RbBiS₂ in R-3m, No. 166 was studied in HSE06+D3, where its magnetic moment per atom equals 0.00 μB/atom.
Ba₃Al₂Si₄ in P-3m1, No. 164 was studied in r²SCAN, where its magnetic moment per atom equals 0.00 μB/atom.
Na₃ZnO(PO₄) in Pna2₁, No. 33 was studied in r²SCAN, where its magnetic moment per atom equals 0.00 μB/atom.
Sc₆ZrAs₃ in P6₃mc, No. 186 was studied in r²SCAN, where its magnetic moment per atom equals 0.00 μB/atom.
perovskite YTiO3 in Pnma was studied in PBE, where its magnetic moment per atom equals 0.20 μB/atom. Experiment gives it a saturation moment per atom of 0.166 μB (single crystal).
Cs₂Cu₂Cl₅ in P4/mmm, No. 123 was studied in r2SCAN+rVV10, where its magnetic moment per atom equals 0.00 μB/atom.
NbRe in Pm-3m, No. 221 was studied in r²SCAN, where its magnetic moment per atom equals 0.00 μB/atom.
Within r²SCAN, EuB2O4 in Fdd2 (remark: the magnetic order is undecided) is found to have a magnetic moment per atom of 1.00 μB/atom.
CeCo₂Ni₂Al in Cmmm, No. 65 was studied in r²SCAN (remark: the magnetic order is undecided), where its magnetic moment per atom equals 0.00 μB/atom.
Within r²SCAN, Ru3ZnSi2 in P4/mmm is found to have a magnetic moment per atom of 0.00 μB/atom.
Within r²SCAN, SrMg5N4 in R3m is found to have a magnetic moment per atom of 0.00 μB/atom.
NaCeO₂ in I4₁/amd, No. 141 was studied in r²SCAN, where its magnetic moment per atom equals 0.00 μB/atom.